Computed values

1. EuZnSi in Immm, no. 71, (100) biaxial strain, ε = +0.8%: PET-OMat-S (machine-learned potential) volume 22.4 Å³ per atom [observed: unstrained EuZnSi (P63/mmc): volume 23.02 Å³/atom (diffraction)]
2. CSi₇ in R3, no. 146: PET-OMAD-S (machine-learned potential) volume 15.5 Å³ per atom
3. Ba₂ZnTeO₆ in Fm3̄m, no. 225: revPBE volume 14.3 Å³ per atom
4. CdHgSTe in P3m1, +1% biaxial strain in the (0001) plane: GGA-PBEsol volume 30.0 Å³ per atom
5. Nb2AlC MAX phase in P63/mmc: PET-MAD-S 1.6 (machine-learned potential) volume 14.5 Å³ per atom
6. ordered Sn₀.₅Si₀.₅O₂ in P2₁/c, no. 14, external pressure of 2.5 GPa: PET-OMAD-S+D3(BJ) (machine-learned potential) volume 9.6 Å³ per atom
7. W₂V₂SeTe₇ in Pm, no. 6: rev-vdW-DF2 volume 24.2 Å³ per atom
8. PbGe in P63mc, -0.75% biaxial strain in the (11-20) plane: GGA-PBEsol volume 31.1 Å³ per atom